Simulation summary

Measurements on CaO (rock salt, Fm-3m) find a shear modulus of 81 GPa (298 K, Hill average of single-crystal constants, ultrasonic pulse). With DFT (r2SCAN), we obtain for CaO (No. 225) an elastic shear modulus of 69 GPa and a modulus of elasticity in tension of 169 GPa. With DFT (PBEsol), we obtain for KLa<sub>2</sub>Te<sub>3</sub> (No. 194) a magnetic moment per atom of 0.0 μ_B/atom. Calculations on Al<sub>2</sub>Pt<sub>3</sub>Si<sub>4</sub> (No. 164) with DFT (r2SCAN) yield a magnetic moment per atom of 0.0 μ_B/atom. Calculations on Mn4VN5 (I-4) with DFT (r2SCAN) yield a volume per atom of 11 Å3/atom. With r²SCAN+U, we obtain for Cr<sub>2</sub>Mo<sub>3</sub>O<sub>12</sub> (No. 148) a largest local moment of 2.37 μ_B, a magnetization of 0.00 T and an energy of the lowest non-ferromagnetic order relative to the ferromagnetic state of -8 meV per magnetic atom. Calculations on AgAlCuIn<sub>2</sub>LiMg<sub>4</sub>S<sub>10</sub> (No. 1) with HSE06's gap, shifted by Allen-Heine-Cardona theory (r²SCAN) and a learned potential's expansion (of a structure that only it relaxed) yield a 300 K electronic band gap with lattice vibrations treated in r²SCAN of 2.31 eV. With DFT (r2SCAN), we obtain for RuAl6 (Cmcm) a calculated density of 4.02 g/cm³, a decomposition energy (negative if stable) of 0 meV per atom, a cohesive energy of the solid of 4.32 eV per atom and a N(E<sub>F</sub>) of 0.26 per eV per atom. Calculations on B<sub>4</sub>CaNi<sub>4</sub> (100) (No. 86) (NSP calculation) with DFT (r2SCAN) yield an electron work function of 2.8 eV. With hybrid DFT (HSE06), we obtain for ZnBe(CN2)2 (I212121) a computed smallest direct band-gap energy E<sub>g</sub>,dir of 5.52 eV. Calculations on interstitial H in Ti2Os3Si (P-3m1) with DFT (r2SCAN) yield a partial atomic volume of a single added H atom of 2.4 Å³ and a total magnetic moment of the cell with one extra H atom relative to the pristine cell of 0.00 μ_B. Calculations on Mg<sub>3</sub>N<sub>3</sub>Sc (No. 194) with DFT (r2SCAN) yield a volume per atom of 12 Å3/atom. Calculations on Ge<sub>3</sub>Zr<sub>5</sub> (No. 140) with DFT (r2SCAN) yield an elastic shear modulus of 58 GPa and a modulus of elasticity in tension of 151 GPa. With DFT (r2SCAN), we obtain for VCr2B4 (Immm) (no spin) a volume per atom of 8 Å3/atom. With DFT (r2SCAN), we obtain for AlCdKP<sub>2</sub> (No. 10) an E<sub>form</sub> of -0.6 eV per atom. With DFT (r2SCAN), we obtain for Cu<sub>3</sub>NbO<sub>4</sub> (213) (No. 121) (remark: perhaps lowered by a distortion) a specific surface energy of 0.4 J m⁻². Calculations on O<sub>13</sub>Sn<sub>3</sub>Ta<sub>2</sub>Zn<sub>2</sub> (103) (No. 2) with DFT (r2SCAN) yield a specific surface energy of 1.0 J m⁻². Calculations on CuNbO<sub>3</sub> (No. 148) with DFT (r2SCAN) yield an E<sub>form</sub> of -2.1 eV per atom. Calculations on Al<sub>9</sub>TaTi<sub>2</sub> (No. 139) with DFT (r2SCAN) yield a volume per atom of 16 Å3/atom. Calculations on CuHfKSe<sub>3</sub> (No. 63) with DFT (r2SCAN) yield a compression modulus of 38 GPa. With r²SCAN+rVV10, we obtain for the (11-20) surface of HfF4 (R3m) an ionisation energy of 10.9 eV. With DFT (r2SCAN), we obtain for V2Si3As (P4/nmm) a calculated density of 5.49 g/cm³, a decomposition energy (negative if stable) of 112 meV per atom, a cohesive energy of the solid of 4.72 eV per atom and a N(E<sub>F</sub>) of 0.32 per eV per atom. With DFT (r2SCAN), we obtain for BeLi<sub>2</sub>Se<sub>4</sub>Si (No. 82) a self-trapping energy for holes of 0.01 eV and a single-particle level of the hole polaron measured from the VBM of 0.56 eV. Calculations on Ag4HgGe2S7 (Cc) with hybrid DFT (HSE06) yield a valence-band N<sub>v</sub>*K* at the HSE06 level of 2.2, a smallest eigenvalue of the HSE06 hole effective mass tensor of 1.31 m₀, a m<sub>h</sub>* in the heaviest direction (HSE06) of 3.22 m₀, a minimum vertical separation between the two highest valence bands near the VBM (HSE06) of 0.03 eV, an assured HSE06 complexity factor for holes of 0.9 and an assured valence-band density of states effective mass at the HSE06 level of 1.63 m₀. With hybrid DFT (HSE06), we obtain for KSc3In2Se2S4 (C2/m) a computed smallest direct band-gap energy E<sub>g</sub>,dir of 1.51 eV and a computed electronic band gap E<sub>g</sub> with SOC included of 1.46 eV. Calculations on BaPdPt<sub>2</sub> (No. 166) with DFT (PBEsol) yield an E<sub>form</sub> of -0.6 eV per atom. In experiments on Fe5Si3 (P63/mcm), the volume is 11.58 Å³/atom (diffraction). With DFT (r2SCAN), we obtain for xifengite (Fe<sub>5</sub>Si<sub>3</sub>) a volume per atom of 11 Å3/atom. Calculations on the (10-14) surface of NaNbN2 (R-3m) with DFT (r2SCAN) yield an ionisation energy of 4.2 eV. Calculations on N<sub>5</sub>ReTi<sub>4</sub> (No. 87) with hybrid DFT (HSE06) yield a computed bandgap of 0.0 eV. With GLLB-SC, we obtain for Ca<sub>4</sub>S<sub>3</sub>Se<sub>2</sub>Sn (No. 166) a computed difference between the direct and fundamental band gaps (GLLB-SC) of 0.11 eV. Calculations on MgAl2GeN4 (I-42m) with DFT (r2SCAN) yield a compression modulus of 189 GPa. Calculations on a C interstitial defect (C<sub>i</sub>) in AuNaPd<sub>6</sub> (No. 225) with DFT (r2SCAN) yield an E<sub>bind</sub> (single C interstitial) of -0.18 eV, a partial atomic volume of a single added C atom of 6.1 Å³ and a total magnetic moment of the cell with one extra C atom relative to the pristine cell of -9.52 μ_B. With DFT (r2SCAN), we obtain for La<sub>2</sub>Se<sub>4</sub>Sr (No. 122) an elastic shear modulus of 31 GPa and a modulus of elasticity in tension of 80 GPa.